Computed values

HfSn3Zr4N2 [Fmmm] by HISS → atomic volume 19.2 Å^3/atom
tetragonal CO₂ [No. 136], at 4 GPa by r2SCAN+D3(BJ) → atomic volume 11.3 Å^3/atom [observed: CO2 (Pa-3) at ambient pressure: volume 14.82 Å³/atom (150 K, diffraction)]
rhombohedral YInCO [No. 166] by MACE-MPA-0 (machine-learned potential) → atomic volume 16.4 Å^3/atom
rhombohedral NaOsF₆ [No. 148] by PBEsol → atomic volume 13.7 Å^3/atom